First-principles data

Formula & Symmetry & Case & Method & Result & lab value \\
\hline
copper(I) perrhenate (CuReO$_{4}$) & Fd-3m, #227 & - & r²SCAN+U+rVV10 & formation energy -1.45 eV/atom & - \\
Bi2O3 & Pa-3 & - & HSE06 & volume per atom 18.8 Å³ per atom & Bi2O3 (P-421c): volume = 16.91 Å³/atom (diffraction) \\
Ca2IrSi & R3m & (0001) surface & RPA, on RPBE's structures & RPA adsorption energy of CO -0.50 eV & - \\
Sr$_{3}$P$_{2}$O & P4/mbm, #127 & - & r²SCAN+rVV10 & volume per atom 22.5 Å³ per atom & - \\
Hf$_{5}$Ir$_{2}$Cu$_{3}$AlSn$_{4}$ & Cmc2$_{1}$, #36 & - & r²SCAN & total magnetic moment per atom 0.00 Bohr magnetons per atom & - \\
ZrMnAl & Imma, #74 & compare: structure & LDA & computed LDA band gap 0.00 eV & - \\
Ti$_{8}$C$_{2}$N$_{3}$ & R-3m, #166 & - & r²SCAN & volume per atom 11.8 Å³ per atom & - \\
Ti$_{2}$InPb & P4/mmm, #123 & - & r²SCAN & ρ$_{calc}$ 8.55 g/cm^3; energy relative to competing phases 88 meV per atom; cohesive energy per atom 3.74 eV/atom; density of states at the Fermi energy 0.46 per eV per atom & - \\
Sr$_{3}$Ge$_{2}$Sb$_{4}$ & P2$_{1}$/c, #14 & - & r²SCAN & incompressibility 37 GPa & - \\
BaLaPd$_{4}$GeSi$_{3}$ & P4/mmm, #123 & - & r²SCAN, harmonic & lowest zone-centre optical mode frequency calculated with r2SCAN (negative if imaginary) 71 cm⁻¹; highest zone-centre mode frequency from r²SCAN, neglecting LO–TO splitting 345 cm⁻¹; lowest phonon frequency at cell-doubling wave vectors from r2SCAN (negative values denote imaginary modes) 14 cm⁻¹; r2SCAN most negative phonon frequency (0 if no imaginary modes) 0 cm⁻¹; maximum phonon wavenumber at the r2SCAN level 345 cm⁻¹; average phonon frequency ⟨ω⟩ calculated with r2SCAN 153 cm⁻¹ & - \\
Y$_{4}$O$_{3}$I$_{4}$ & Pmm2, #25 & - & rev-vdW-DF2 & ρ$_{calc}$ 5.44 g/cm^3; energy relative to competing phases -6 meV per atom & - \\
BiP7 & P213 & - & r²SCAN & computed band gap 1.72 eV & - \\
vanadium pentoxide (V$_{2}$O$_{5}$) & Pnma, #62 & element: O & r²SCAN, with a core hole & mean O 1s BE (with core hole) 527.91 eV; maximum O 1s BE difference between sites 0.43 eV & - \\
BiHgF$_{8}$ & P-1, #2 & - & HSE06+D3 & computed band gap 2.68 eV & - \\
Ca$_{3}$MgIr$_{4}$Ge$_{12}$ & Pm-3n, #223 & - & r²SCAN & total magnetic moment per atom 0.00 Bohr magnetons per atom & - \\
δ-TaN & Fm-3m & - & r²SCAN & total magnetic moment per atom 0.00 Bohr magnetons per atom & - \\